Hg2BeSeTe2 (I-4m2) was studied in HSE, where its calculated band-gap energy equals 0.62 eV. ordered Hf0.5Ti0.5S2 (P-3m1, trigonal) was studied in optB88-vdW, where its calculated band-gap energy equals 0.33 eV. Within GGA-PBEsol, Li2TaNbO6 (R-3, rhombohedral) (+4.5% axial strain in the [0001] direction) is found to have a calculated band-gap energy of 2.58 eV. PtPdSi2 (P21) (on the lattice of CoPdSi2) was studied in GGA-PBEsol, where its calculated band-gap energy equals 0.00 eV. Within r²SCAN, CaC2-II is found to have a calculated band-gap energy of 2.21 eV. TiWN (P3m1, trigonal) was studied in WC, where its calculated band-gap energy equals 0.00 eV. Sr3Hf2TaO9 (P-3m1, trigonal) was studied in GGA-PBEsol, where its calculated band-gap energy equals 0.00 eV. Experimentally, BiBa2NbO6 (double perovskite, R-3) has a band gap of 2.8 eV (film, 300 K, UV-vis-NIR absorption). Within HSE03, BiBa2NbO6 (P4/mmm, tetragonal) is found to have a calculated band-gap energy of 0.00 eV. Ga2AlSb3 (Imm2, orthorhombic) (-3% axial strain in the [100] direction) was studied in HSE06@PBE (remark: doubtful: the k-mesh, or the interpolation on it, may be too coarse), where its calculated band-gap energy equals 1.01 eV. In the lab, unstrained InN (P63mc) shows a band gap of 0.7 eV (approximate). Within PW91, wurtzite InN (P63mc) (+1% biaxial strain in the (11-20) plane) is found to have a calculated band-gap energy of 0.00 eV. Within WC, Ni5CuBi2 (Amm2, orthorhombic) is found to have a calculated band-gap energy of 0.00 eV. Co3Ni2Si10 (C2/m, monoclinic) (+3% axial strain in the [010] direction) was studied in GGA-PBEsol, where its calculated band-gap energy equals 0.00 eV. ordered Hf0.5Zr0.5O2 (P-4m2, tetragonal) (under biaxial strain of -0.8% in the (110) plane) was studied in GW (G0W0 from PBE), where its calculated band-gap energy equals 5.88 eV. Within rev-vdW-DF2, Pt3TeSe5 (P31m) (-1.5% uniaxial strain along [11-20]) is found to have a calculated band-gap energy of 0.00 eV. Y3BiO4Se2 (Amm2, orthorhombic) (under biaxial strain of -0.5% in the (010) plane) was studied in r²SCAN, where its calculated band-gap energy equals 2.19 eV. As measured, unstrained Si3N4 (amorphous) has a band gap of 5.0 eV (298 K). Si3N4 (Fd-3m, cubic) (cell parameters taken from Ge3N4) was studied in HSE06@PBE, where its calculated band-gap energy equals 3.81 eV. Within r2SCANh, Si2GeO6 (C222) is found to have a calculated band-gap energy of 6.23 eV. NiCo3Si8 (Cmmm, orthorhombic) (under biaxial strain of +0.8% in the (010) plane) was studied in GGA-PBE, where its calculated band-gap energy equals 0.00 eV. CrI2 (P2_1, monoclinic) (under biaxial strain of +4.5% in the (010) plane) was studied in r2SCAN+D3(BJ), where its calculated band-gap energy equals 0.80 eV. Within HSE06@PBE, Pb2GaNbO6 (P4/mmm, tetragonal) is found to have a calculated band-gap energy of 2.71 eV. Within LDA, CdC6 (P6/mmm, hexagonal) (under 1.5 GPa pressure) (remark: doubtful: so small a gap may close between the k-points) is found to have a calculated band-gap energy of 0.03 eV. A two-dimensional crystal of CaCdCl4 was studied in HSE, where its calculated band-gap energy equals 5.50 eV. Within GGA-PBEsol, MoSi (P2_13, cubic) is found to have a calculated band-gap energy of 0.00 eV. Within HSE06@PBE, PbSnF2Br2 (P4mm) is found to have a calculated band-gap energy of 2.88 eV.